A sheet of HfS2 (P63mc) (1 layer) was studied in PET-OMAD-S+D3(BJ) (machine-learned potential), where its enthalpy of formation equals -1.57 eV/atom.
antifluorite sodium selenide(110) surface (Fm3̄m, no. 225) (t_film = 9.7 Å) was studied in PBE, where its specific surface energy equals 0.33 J/m².
Within PBE, a neutral Sr vacancy in Sr2CuO3 (Immm) (30-atom cell) is found to have a mean outward relaxation of the nearest neighbours around the defect of 0.181 Å and a largest displacement of a host atom of 0.206 Å.
ordered Ta₀.₅Nb₀.₅P(010) surface (Imm2, no. 44) (t_film = 10.0 Å) was studied in LDA (remark: doubtful: it includes the strain energy of another functional's geometry), where its specific surface energy equals 3.08 J/m².
A (10-11) film of Li3Al2 (about 11 Å thick ({411} on the underlying cubic axes), with Cd for the outermost Li) was studied in PBE+D3, where its work function equals 4.06 eV.
Within BLYP, HfTi2SiO8 (Pm) is found to have a direction-averaged hole mass mh (harmonic mean) of 1.936 m₀.
Within PBEsol, Ge1 Mo1 Si3 Ti3 (Pmm2, no. 25) (biaxially strained by -2.4% in the ordered crystal's own (001) plane) is found to have an average DOS within approximately ±0.4 eV of the Fermi level of 0.629 states/eV per atom.
A neutral selenium antisite on the zirconium site (Se_Zr) in Se1 Te1 Zr1 (P3m1, no. 156) (27-site supercell) was studied in PBE+D3(BJ), where its average DOS within approximately ±0.4 eV of the Fermi level equals 0.232 states/eV per atom.
Within r²SCAN+rVV10, a neutral tungsten antisite on the niobium site (W_Nb) in Nb1 Se2 Te2 W1 (P3m1, no. 156) (24-site supercell, all Δμ = 0 relative to the elemental phases) (remark: doubtful: it includes the strain energy of another functional's geometry) is found to have a formation enthalpy of 1.02 eV.
Within PBEsol, a neutral carbon antisite on the germanium site (C_Ge) (site 1 of 2) in C1 Ge1 Si2 (P3m1, no. 156) (32-site supercell) is found to have a mean outward relaxation of the nearest neighbours around the defect of -0.379 Å and a largest displacement of a host atom of 0.955 Å.
ordered Na₀.₅Li₀.₅TaO₃ (Cmmm, no. 65) was studied in r²SCAN+rVV10, where its direction-averaged hole mass mh (harmonic mean) equals 1.647 m₀.
Within rev-vdW-DF2, Nb1 S1 Te1 (R3m, no. 160) is found to have an enthalpy of formation of -0.79 eV/atom.
N5 Sc4 Y1 (I4/mmm, no. 139) was studied in PET-OMat-S (machine-learned potential), where its volume per atom equals 12.2 A^3/atom.
NbW3Se2S2Te4 (Pm) was studied in PBE+D3(BJ) (remark: doubtful), where its average DOS within approximately ±0.4 eV of the Fermi level equals 0.312 states/eV per atom.
ordered GaP₀.₂As₀.₄Sb₀.₄(100) surface (Imm2, no. 44) (t_film = 8.3 Å) was studied in PBE, where its specific surface energy equals 0.49 J/m².
Within PBEsol, the (100) surface of CoNiSi4 (Pmmn) (3.8 Å film) is found to have a specific surface energy of 1.74 J/m².
Within PBEsol, N substituting for C (site 1 of 5) in Ti2Si3C5 (Cm) (1 in 15) is found to have a length of lattice vector a of 10.37 Å, a unit-cell parameter b of 3.131 Å, a length of lattice vector c of 7.896 Å, an avg. dopant–NN distance (4 neighbors) of 1.926 Å and a ΔV_atom/V_atom of -0.843 %.
Within PBE, a neutral tellurium antisite on the bismuth site (Te_Bi) (site 1 of 3) in a sheet of Bi3 Sb1 Te6 (20-site supercell) (remark: doubtful) is found to have a work function of 4.59 eV.
Within PBEsol, aluminum niobate(010) surface (Pbcn, no. 60) (t_film = 11.3 Å) is found to have a CBM depth below vacuum of 4.09 eV.
hafnium oxide(100) surface (P4₂/nmc, no. 137) (t_film = 16.0 Å) was studied in PBEsol, where its ⟨dNN⟩ equals 2.035 Å, its distance between the top and bottom atomic planes of the slab equals 14.61 Å and its min. internuclear distance equals 1.997 Å.
A sheet of Ga2TeS was studied in PBE, where its ionization potential equals 5.58 eV.
Within PET-OMat-S (machine-learned potential), an indium-on-germanium substitution (In_Ge) (site 2 of 2) in α-germanium nitride (substituted fraction x = 1/12) is found to have a substitution energy of 2.32 eV.
Within PBE, palladium monosilicide(001) surface (P4/nmm, no. 129) (t_film = 20.1 Å) is found to have a work function of 4.04 eV.
Ti substituting for Sc in Sc4Ir7Si6 (Im-3m) (1 in 8) was studied in r2SCAN, where its length of lattice vector a equals 8.005 Å, its avg. dopant–NN distance (12 neighbors) equals 2.829 Å and its ΔV_atom/V_atom equals -0.698 %.
Within WC, a film with its surfaces parallel to the (110) planes of copper(I) chloride (approx. thickness 9 Å, I instead of the outermost Cl) is found to have a CBM depth below vacuum of 3.64 eV.
zinc silicon nitride(112̄0) surface (P3m1, no. 156) (t_film = 6.1 Å) was studied in optB88-vdW, where its computed Eg equals 1.26 eV.
In the lab, Cs2O (R-3m) shows an electron affinity of 0.6 eV (approximate). The (11-20) surface of anti-CdCl2-type Cs2O (R-3m) (14.4 Å film) was studied in r2SCAN, where its CBM depth below vacuum equals 1.02 eV.
Within PBE, Ge1 In1 O7 Si1 Y1 (P1, no. 1) is found to have a mixing enthalpy with respect to Cm Y₂GeSiO₇ and Cm In₂GeSiO₇ of 2.517 meV atom⁻¹.
In the lab, NiAs2 (Pnnm) shows a volume of 16.29 Å³/atom (diffraction). Within PBE, beta-nickel diarsenide is found to have a volume per atom of 16.9 A^3/atom.
Within SCAN, substitutional antimony (Sb_Si) in silicon-II (substituted fraction x = 1/48) (remark: doubtful: it includes the strain energy of another functional's geometry) is found to have a substitution energy of 0.67 eV.
ordered NaBiS₁.₅Te₀.₅ (Cm, no. 8) was studied in PBE (remark: without LO-TO splitting), where its highest phonon wavenumber at q = 0 (without LO–TO splitting) equals 225 cm-1.
ordered YSc₀.₅In₀.₅N₂ (Cm, no. 8) was studied in PBE, where its length of lattice vector a equals 11.14 Å, its unit-cell parameter b equals 3.377 Å, its length of lattice vector c equals 5.839 Å, its volumetric mass density equals 6.028 g/cm³, its ⟨dNN⟩ equals 2.316 Å and its lattice parameter β (conventional cell) equals 99.17 deg.